crystal, symmetry, case, theory, remark, result, observed
AgAlCu₂, I4/mmm, -, MACE-MPA-0 (machine-learned potential), -, formation energy -0.08 eV/atom, -
AlGa₂In₃P₆, C222, -, PET-OMAD-S (machine-learned potential), -, bulk modulus 72 GPa, -
In₃LaNi, I4̄m2, -, AM05, doubtful: it includes the strain energy of another functional's geometry, formation energy -0.24 eV/atom, -
Rh₅Ru, Cmmm, -, r2SCAN, -, volume 13.7 Å³/atom, -
As₃BiGa₄, P4̄3m, -, r2SCAN, -, density 5.944 g/cm³; mean distance to the nearest neighbour 2.511 Å; lattice constant a 5.839 Å; mean distance from the Bi site to its 4 nearest neighbours 2.645 Å, -
ScAl2, P6/mmm, -, LDA, -, density of states within about 0.2 eV of the Fermi level 0.368 states/eV per atom; mean Fermi velocity 5.664 10⁵ m/s, -
Ge₄SSe₂Te, Cmmm, -, HISS, doubtful: the gap is so narrow that the bands may be inverted, hole mass (harmonic mean over directions) 0.040 m_e, -
Sn₃SrZn, I4mm, -, PET-OMAD-S (machine-learned potential), -, volume 26.9 Å³/atom, -
TeO2, C2, "+3% biaxial strain in the (100) plane, other dimensions held", PET-OMAD-S+D3(BJ) (machine-learned potential), doubtful: it relaxed to a cell whose proportions differ from the given one's by over 8%, "energy relative to the unstrained cell 9.330 meV/atom; mean in-plane stress, positive in tension 3.280 GPa", -
I₄InK₃, I4/mmm, +3% uniaxial strain along [100], r2SCAN, -, lattice constant c 14.11 Å; density 3.401 g/cm³; mean distance to the nearest neighbour 3.517 Å; shortest distance from In to its first shell of neighbours 3.513 Å; longest distance from In to its first shell of neighbours 3.636 Å; mean transverse strain -0.297 %, -
BeCs₂K₂Sb₂, R3̄m, on the lattice of Cs2K2BeAs2, r2SCAN, -, mean distance to the nearest neighbour 2.966 Å; mean distance from the Sb site to its first shell of neighbours 2.204 Å, -
SiZr₃, Pm3̄n, -, r2SCAN+SOC, -, formation energy -0.36 eV/atom, "SiZr3 (P42/n): formation enthalpy -52 kcal/mol, or -0.564 eV/atom (single crystal, 298.15 K)"
AgCdSn, I4mm, -, PET-MAD-S 1.6 (machine-learned potential), -, formation energy 0.07 eV/atom, -
CaHf₂Pt₂, I4/mmm, -, r2SCAN+SOC, -, formation energy -0.95 eV/atom, -
Ge₂SeSnTe₂, Cm, -, PBEsol, -, calculated band gap 0.29 eV, -
Hf₄InMgNb₄, Cmmm, -, PBEsol, -, volume 19.8 Å³/atom, -
CsKNaSb, P-3m1, "-4.5% uniaxial strain along [11-20], other dimensions held", PBEsol, -, lowest optical phonon at the zone centre (negative if imaginary) 36.75 cm⁻¹, -
RbYS2, P63/mmc, -, DD-RSH-CAM+SOC, -, calculated band gap 4.09 eV, "RbYS2 (R-3m): band gap 4.04 eV (doped, band edge in photoluminescence excitation)"
tetragonal yttrium dicarbide, -, -, rSCAN, -, volume 13.9 Å³/atom, volume 13.95 Å³/atom (diffraction)
Hg₂LiS₂Se₂Tl, C2, -, PBEsol, -, volume 26.0 Å³/atom, -
NbFePt2, P4/mmm, -, PET-OMat-S (machine-learned potential), -, lowest optical phonon at the zone centre (negative if imaginary) 84.47 cm⁻¹, -
Si₉Sn₇, R3m, -, r2SCAN, -, volume 26.1 Å³/atom, -
Ba₂Mn₂O₈Sr, R3̄m, +0.75% biaxial strain in the (0001) plane, MACE-MPA-0 (machine-learned potential), -, lowest optical phonon at the zone centre (negative if imaginary) -83.03 cm⁻¹, -
nickel trialuminide, C2/m, -1% uniaxial strain along [100], MEAM (force field), doubtful: it relaxed to a cell whose proportions differ from the given one's by over 8%, volume 14.2 Å³/atom, -